SevenNet-l3i5 (machine-learned potential) run on ordered Sc0.5Al0.5N [P3m1], under biaxial strain of +2.4% in the (0001) plane finished: volume = 13 Å³ per atom
AM05 run on CaCd2Sb2 [P-3m1] finished: volume = 28 Å³ per atom; vs experiment: volume = 28.44 Å³/atom (diffraction)